Calculations on ZnBeTe$_2$ (space group P3m1, trigonal) with HSE06@PBE yield a calculated minimum direct band gap of 2.717 eV. In the lab, unstrained GeO2 (rutile, P42/mnm) shows a band gap of 4.68 eV (10 K, optical absorption). Calculations on argutite (germanium dioxide) (-1.6% uniaxial deformation along [100]) with GLLB-SC yield a calculated minimum direct band gap of 3.026 eV. With DFT (PBE), we obtain for InCu$_2$GaO$_4$ (space group P2/m, monoclinic) a calculated minimum direct band gap of 0.456 eV. Calculations on ZrSiC$_2$ (space group P6$_3$mc, hexagonal) (ε$_{biax}$ = +1.2% in the (0001) plane) with HSEsol yield a calculated minimum direct band gap of 1.599 eV. In the lab, unstrained ZnS (cubic, F-43m) shows a band gap of 3.68 eV (298 K). Calculations on zinc sulfide (ZnS) (space group P6$_3$mc, hexagonal) (+4.5% (0001) biaxial strain, out-of-plane dimension fixed) with DFT (PBEsol) yield a calculated minimum direct band gap of 1.596 eV. With HSE06@PBE, we obtain for a two-dimensional (2D) nanosheet of gallium telluride (GaTe) (biaxial in-plane strain ε = +3%) a calculated minimum direct band gap of 2.009 eV. Experiment gives unstrained SiC (cubic, F-43m) a smallest direct gap of 6.0 eV (300 K). Calculations on 3C-SiC (space group F-43m) (+2% biaxial strain in the (111) plane, other dimensions held) with GW (G0W0@PBE) yield a calculated minimum direct band gap of 5.368 eV. With DFT (PBE), we obtain for SnSiO$_4$ (space group Cmmm, orthorhombic) (lattice fixed to that of GeSiO$_4$) a calculated minimum direct band gap of 3.499 eV. Calculations on Rb$_2$P$_3$ (space group Fmmm, orthorhombic) (lattice fixed to that of Rb$_2$As$_3$) with HSE06 hybrid DFT yield a calculated minimum direct band gap of 1.437 eV. With mBJ, we obtain for AgCsO (space group I4/mmm, tetragonal) (ε$_{biax}$ = +2% in the (001) plane) a calculated minimum direct band gap of 2.499 eV. With DFT (PBEsol), we obtain for layered alpha-lithium aluminate (ε$_{biax}$ = +0.5% in the (0001) plane) a calculated minimum direct band gap of 6.395 eV. Calculations on SnOS (space group P2$_1$3, cubic) (+3% strain along the [110] axis, no transverse cell relaxation) with B3LYP yield a calculated minimum direct band gap of 1.057 eV. Calculations on AlGa$_2$ScO$_6$ (space group R3, rhombohedral) with r2SCAN0 yield a calculated minimum direct band gap of 7.080 eV. Experiment gives PdS (P42/m) a band gap of 1.6 eV (approximate, n-type). Calculations on tetragonal palladium sulfide (at p = 6 GPa) with HSE03 yield a calculated minimum direct band gap of 0.902 eV. With DFT (PBEsol), we obtain for Zn$_2$LiNa$_3$S$_4$ (space group Imm2, orthorhombic) (at p = 20 GPa) a calculated minimum direct band gap of 1.958 eV. In the lab, Al0.5In0.5N (alloy, wurtzite, P63mc) shows an optical gap of 2.56 eV (film, sputtered on sapphire, degenerate n-type 10^20-10^21 cm-3, Burstein-Moss shifted). Calculations on AlInN$_2$ (space group Pna2$_1$, orthorhombic) with HSE06@PBE yield a calculated minimum direct band gap of 2.729 eV.